orthorhombic intermetallic Nb3Ti2Mo [Amm2, no. 38]; PET-OMat-S (machine-learned potential); atomic volume 17.4 Å³/atom
tetragonal intermetallic TiNiGa [I4mm, no. 107]; MACE-MPA-0 (machine-learned potential); atomic volume 14.0 Å³/atom [experiment: TiNiGa (P-62m): volume 14.08 Å³/atom (diffraction)]